Calculated properties

La2I5Br (space group Amm2) by HSE06+D3(BJ) → calculated band gap E$_g$ 2.55 eV
orthorhombic Mn$_4$Pr$_2$Si$_3$Ge (space group Amm2, #38) by HSE06 → calculated band gap E$_g$ 0.00 eV
tetragonal RhMnCaP$_2$ (space group I$\bar{4}$m2, #119), uniaxially strained by +1% along [100] by HSE06 → calculated band gap E$_g$ 0.00 eV
tetragonal Mg$_3$BN$_3$ (space group P4/mmm, #123) by TPSS → calculated band gap E$_g$ 0.18 eV
trigonal AlGaAsSb (space group P3m1, #156), at 8 gigapascals by TPSSh → calculated band gap E$_g$ 1.00 eV
TiO2 (space group P21/c), on the lattice of HfO2 by r²SCAN+rVV10 (remark: doubtful: a control may not isolate what it is meant to, or may not be quite as described) → calculated band gap E$_g$ 2.93 eV [observed: unstrained TiO2 (phase not stated): band gap 3.0 eV (298 K)]
tetragonal PbLaO$_2$Br (space group I4mm, #107), +2% (001) biaxial strain, out-of-plane dimension fixed by PBEsol → calculated band gap E$_g$ 2.70 eV
tetragonal MgTi$_2$ (space group I4/mmm, #139) by HISS → calculated band gap E$_g$ 0.00 eV
tetragonal Zn$_2$SrP$_2$ (space group I4/mmm, #139) by PBEsol+SOC (remark: doubtful: the gap is so narrow that the bands may be crossed or inverted) → calculated band gap E$_g$ 0.13 eV [observed: Zn2SrP2 (P-3m1): band gap 1.7 eV (powder, diffuse reflectance)]
monoclinic Y$_{10}$PN (space group P2/m, #10), +2% biaxial strain parallel to (001) by HSE06 → calculated band gap E$_g$ 0.00 eV
thortveitite-type Sc$_2$Ge$_2$O$_7$ (space group C2/m, #12), +1.5% biaxial strain parallel to (100) by r2SCAN → calculated band gap E$_g$ 4.94 eV
W2OF8 (space group C2/m), +2.4% biaxial strain in the (001) plane by LDA → calculated band gap E$_g$ 0.00 eV
Zr3Ir6FeCo2 (space group C2/m) by HSE06 (remark: not the ground state; doubtful: the cell isn't fully relaxed) → calculated band gap E$_g$ 0.00 eV
tetragonal ZnNiPtSc (space group I$\bar{4}$m2, #119) by PBEsol → calculated band gap E$_g$ 0.00 eV
BaCdO2 (space group P3121) by CAM-B3LYP → calculated band gap E$_g$ 5.93 eV
trigonal In$_3$NPAs (space group P3m1, #156), at 4 gigapascals by HSE06 → calculated band gap E$_g$ 0.00 eV
zinc-blende GaSb (space group F$\bar{4}$3m, #216) by M05 → calculated band gap E$_g$ 1.48 eV [observed: band gap 0.7 eV (sphalerite)]
trigonal Sc$_2$MgGeO$_6$ (space group P$\bar{3}$m1, #164) by r2SCAN (remark: doubtful: the gap is so narrow that the bands may be crossed or inverted) → calculated band gap E$_g$ 0.10 eV
Ag2ZnSiS2TeSe (space group Cm) by r²SCAN+SOC → calculated band gap E$_g$ 0.62 eV
3R-MoSe2 (space group R3m), +1.5% uniaxial strain along [1-100] by LDA → calculated band gap E$_g$ 0.85 eV [observed: MoSe2 (3-layer polytype, R3m): optical gap 1.51 eV (nanostructure, 2 layers, photoluminescence)]
cubic SrBa$_2$SeO$_6$ (space group Fm$\bar{3}$m, #225) by GW (G₀W₀@r²SCAN) → calculated band gap E$_g$ 5.12 eV
Ge6 S1 Se1 Te4 (space group #156), biaxially strained by -3% in the (0001) plane, cell otherwise fixed by LC-ωPBE (remark: doubtful: the k-points may have missed a band edge, or a crossing of bands) → calculated band gap E$_g$ 3.20 eV
orthorhombic Al$_3$AuSc$_2$ (space group Pmm2, #25) by HSE12s → calculated band gap E$_g$ 0.00 eV
rhombohedral CuTaTiC (space group R3m, #160) by HSE06 → calculated band gap E$_g$ 0.00 eV